Computed values

Within SevenNet-0 (machine-learned potential), Ba2InO6Ru (Fm-3m) (+1% biaxial strain in the (111) plane) (remark: not the ground state) is found to have a mean atomic volume of 14.6 Å³/atom. As measured, unstrained Ba2InO6Ru (P-3m1) has a volume of 14.34 Å³/atom (diffraction).
Within DFT-PBEsol, vacancy-ordered double perovskite Cs2HfBr6 (Fm-3m) is found to have a mean atomic volume of 34.8 Å³/atom.